When RbScS₂ (R-3m, #166) is calculated with DFT-r2SCAN (remark: without LO-TO splitting), the top optical phonon is 331 cm-1. When Sr₂MgSb₂ (Cmc2₁, #36) is calculated with r²SCAN+rVV10 (remark: without LO-TO splitting), the top optical phonon is 258 cm-1. When BaSnGeO₅ (C2/c, #15) is calculated with DFT-r2SCAN (remark: without LO-TO splitting), the top optical phonon is 817 cm-1. We ran r²SCAN+U on Sr₃TiVO₇ (I4mm, #107) (remark: without LO-TO splitting) and found that its top optical phonon is 704 cm-1. We ran DFT-r2SCAN on BaIrF₆ (R-3, #148) (remark: without LO-TO splitting) and found that its top optical phonon is 612 cm-1. We ran r²SCAN+rVV10 on RbSmS₂ (R-3m, #166) (remark: without LO-TO splitting) and found that its top optical phonon is 269 cm-1. We ran DFT-r2SCAN on ZnCN₂ (I-42d, #122) (remark: without LO-TO splitting) and found that its top optical phonon is 2108 cm-1. We ran DFT-r2SCAN on Cu3CrSe4 (P-43m) (remark: without LO-TO splitting) and found that its top optical phonon is 323 cm-1. When KLi₄Pd₃F₁₂ (Im-3, #204) is calculated with DFT-r2SCAN (remark: without LO-TO splitting), the top optical phonon is 523 cm-1. We ran r²SCAN+U on Bi2NiO6 (P42/mnm) (remark: without LO-TO splitting) and found that its top optical phonon is 665 cm-1. We ran DFT-r2SCAN on Au2InGa2 (P63/mmc) (remark: without LO-TO splitting) and found that its top optical phonon is 166 cm-1. We ran DFT-r2SCAN on HgZn(SeCN)₄ (I-4, #82) (remark: without LO-TO splitting) and found that its top optical phonon is 2212 cm-1. When Sr5(PO4)3Br (P63/m) is calculated with DFT-r2SCAN (remark: without LO-TO splitting), the top optical phonon is 1095 cm-1. When LaSb₅O₁₂ (R-3m, #166) is calculated with DFT-r2SCAN (remark: without LO-TO splitting), the top optical phonon is 806 cm-1. When it is measured, the highest zone-centre phonon is 794 cm⁻¹ (powder, FTIR absorption). We ran DFT-r2SCAN on BaNb2O6 (C2/m) (remark: without LO-TO splitting) and found that its top optical phonon is 850 cm-1. We ran r²SCAN+U on perovskite RbCoF₃ (remark: without LO-TO splitting) and found that its top optical phonon is 393 cm-1. Measurements on RbCoF3 (Pm-3m) find a highest zone-centre phonon of 372.6 cm⁻¹ (infrared reflectivity fit). We ran DFT-r2SCAN on Er2HfS5 (Pnma) (remark: without LO-TO splitting) and found that its top optical phonon is 373 cm-1. We ran DFT-r2SCAN on teepleite (Na₂[B(OH)₄]Cl) (remark: without LO-TO splitting) and found that its top optical phonon is 3694 cm-1. When Hf₃NiPd₃As₄ (Pm, #6) is calculated with DFT-r2SCAN (remark: without LO-TO splitting), the top optical phonon is 265 cm-1. When Ca₆ZrO₈ (Fm-3m, #225) is calculated with DFT-r2SCAN (remark: without LO-TO splitting), the top optical phonon is 607 cm-1. We ran DFT-r2SCAN on LaRhGe₂ (Cmcm, #63) (remark: without LO-TO splitting) and found that its top optical phonon is 253 cm-1. When half-Heusler ScNiBi (F-43m) is calculated with DFT-r2SCAN (remark: without LO-TO splitting), the top optical phonon is 221 cm-1. When diaspore (AlO(OH)) (Pnma, #62) is calculated with DFT-r2SCAN (remark: without LO-TO splitting), the top optical phonon is 3132 cm-1. Experimentally, AlO(OH) (boehmite, orthorhombic, Cmc21) has a highest zone-centre phonon of 3290 cm⁻¹ (powder, 300 K, FTIR). We ran DFT-r2SCAN on In2MoO6 (P42/mnm) (remark: without LO-TO splitting) and found that its top optical phonon is 811 cm-1. When GdCl3 (P63/m) is calculated with DFT-r2SCAN (remark: without LO-TO splitting), the top optical phonon is 267 cm-1. We ran DFT-r2SCAN on Ba₃SnTa₂O₉ (P-3m1, #164) (remark: has imaginary modes; without LO-TO splitting) and found that its top optical phonon is 793 cm-1. When NaTbO₂ (I4₁/amd, #141) is calculated with DFT-r2SCAN (remark: without LO-TO splitting), the top optical phonon is 420 cm-1. We ran DFT-r2SCAN on LaGaZrO₅ (C2/c, #15) (remark: has imaginary modes; without LO-TO splitting) and found that its top optical phonon is 800 cm-1. We ran r²SCAN+rVV10 on C7H6N4Zn (C2/c) (remark: without LO-TO splitting) and found that its top optical phonon is 3214 cm-1. When Zr(AsO₄)F (C2/m, #12) is calculated with DFT-r2SCAN (remark: without LO-TO splitting), the top optical phonon is 955 cm-1. We ran DFT-r2SCAN on LuBiO₂ (R-3m, #166) (remark: without LO-TO splitting) and found that its top optical phonon is 565 cm-1. When ZnNiCr₄S₈ (F-43m, #216) is calculated with DFT-r2SCAN (remark: has imaginary modes; without LO-TO splitting), the top optical phonon is 391 cm-1.